Simulation summary

Ir6Cu6Al11Ga [Cm], far pair by r2SCAN -> DOS near EF (about ±0.4 eV) 0.090 states/eV per atom
Hf4NbC2N3 [Cm, no. 8], hydrogen at the carbon position (H_C) (site 1 of 2), 1 in 6 by PET-MAD-S 1.6 (machine-learned potential) -> energy of substitution 1.8 eV
Mg5CdY8Ag2 [I4/mmm] by PET-MAD-S 1.6 (machine-learned potential) -> V/N 26 Å³ per atom
KLaFe2O6 [P4/mmm, no. 123], neutral vacant lanthanum site (Va_La), 40-atom cell by HSE06 (remark: doubtful) -> cell spin magnetic moment 29.01 Bohr magnetons
MnPd4 (001) surface [I4/m, no. 87], 3.9 Å film by r2SCAN (remark: not the ground state) -> DOS near EF (about ±0.2 eV) 0.939 states/eV per atom, spin polarisation near the Fermi level -1.52 %, highest spin moment of any atom 4.406 Bohr magnetons
TaRh2Al [I4/mmm, no. 139] by mBEEF -> V/N 14 Å³ per atom
BaS3 [P21212] by r2SCAN -> cell parameter a 8.498 Å, lattice parameter b 10.05 Å, unit-cell edge length c 5.083 Å; vs expt.: a = 8.32, b = 9.64, c = 4.82 Å (diffraction, on the paper's own axes)
Sr6TiO8 [Fm-3m, no. 225], scandium at the strontium position (Sc_Sr), 1 in 12 by PBEsol (remark: doubtful) -> cell spin magnetic moment 0.215 Bohr magnetons, highest spin moment of any atom 0.099 Bohr magnetons
β-HgS [F-43m, no. 216], antimony at the sulfur position (Sb_S), 1 in 16 by r2SCAN+D3(BJ)-ATM -> calculated HOMO-LUMO energy gap ΔEHL 0.000 eV
V12Ir3Rh [Fm-3, no. 202] by MACE-MPA-0 (machine-learned potential) -> V/N 13 Å³ per atom
SrB6 [Pm-3m] by r2SCAN -> V/N 11 Å³ per atom
RuIn3 (100) surface [P4_2/mnm, no. 136], 17.5 Å film by PBEsol -> vacuum work function 4.1 eV
Be4CdTe5 (100) surface [I-4m2, no. 119], 8.1 Å film by PBEsol -> E_vac − E_VBM 4.9 eV
ordered GaSe0.75S0.25 [C2/m, no. 12] by r2SCAN+rVV10 (remark: doubtful) -> electron effective mass m* 0.21 m_0
ordered Ga0.25Al0.75As0.5Sb0.5 [P-4m2, no. 115], neutral aluminum antisite on the arsenic site (Al_As), 32-atom cell, from the pure elements by MACE-MPA-0+D3(BJ) (machine-learned potential) -> E_form 2.5 eV
Ta7Nb7V7C12P2 [R3, no. 146], far pair by SG4 (remark: doubtful: it includes the strain energy of another functional's geometry) -> pair interaction energy (negative = attractive) -0.610 eV